Calculated properties

## ordered W0.5Mo0.5Se2 in P-6m2, hexagonal, -0.75% (0001) biaxial strain
GFN1-xTB (tight binding) results
V/N: 19.1 Å^3/atom

## AuNaTe in P6_3/mmc, hexagonal
B3LYP results
calculated energy gap: 0.58 eV

## SrGa2 in P6/mmm
SevenNet-0 (machine-learned potential) results
V/N: 26.4 Å^3/atom

## PtVTe4 in P2/m, monoclinic, uniaxial [100] strain of -2.4%, laterally clamped
PBE+D3(BJ) results
density of states within about 0.2 eV of the Fermi energy: 0.595 states/eV per atom
spin polarisation in the vicinity of the Fermi level: 46.18 %
highest spin moment of any atom: 1.538 Bohr magnetons
strain energy: 3.551 meV per atom
axial stress under uniaxial loading (tensile positive): -1.821 GPa

## ordered Ta0.5Nb0.5Si in R-3m, rhombohedral
TPSS results
density of states within about 0.2 eV of the Fermi energy: 0.630 states/eV per atom
Fermi-surface average of vF: 4.910 10⁵ m/s

## SnPbSTe in Pmm2, orthorhombic, -1% (001) biaxial strain
r²SCAN results
V/N: 30.8 Å^3/atom

## Cu2AgI3 in I-4m2, tetragonal
WC results
conduction-band effective mass: 0.14 m_0

## Ge2ZrTiO6 in Pmm2
r²SCAN results
calculated direct gap Eg,dir: 2.449 eV

## InAg2Au in P3m1, trigonal
GGA-PBEsol results
remark: doubtful: it includes the strain energy of another functional's geometry
formation energy per atom: 0.02 eV atom⁻¹

## Zr3GeO8 in P2/m
rev-vdW-DF2 results
hole effective mass mh* harmonically averaged over directions: 2.007 m_0

## Cd3MnO4 in Pm-3m, cubic
GGA-PBE results
remark: not the ground state
V/N: 13.1 Å^3/atom

## HLuO2 in Pa-3
HSE results
calculated energy gap: 6.56 eV

## Pb2Bi2Te5 in R3m
PBEsol0 results
remark: doubtful: the step to a band edge, which was taken from another method's bands, may not hold here
calculated energy gap: 0.55 eV

## C49 titanium disilicide in Cmcm, orthorhombic
LDA results
V/N: 13.7 Å^3/atom
observed: TiSi2 (Fddd): volume 14.14 Å³/atom (diffraction)

## TaCrTe4 in P2/m, monoclinic, uniaxial strain ε = +2% along [010]
rev-vdW-DF2 results
net spin moment: 0.43 Bohr magnetons per atom

## CoIrGeSi in P2_1, monoclinic, -1.5% (001) biaxial strain
GGA-PBE results
cell length a: 4.637 angstrom
b: 4.588 angstrom
unit cell dimension c: 4.896 angstrom
mass per unit volume: 11.22 g/cc
⟨dNN⟩: 2.378 angstrom
distance from silicon to the closest atom in its first coordination shell: 2.370 angstrom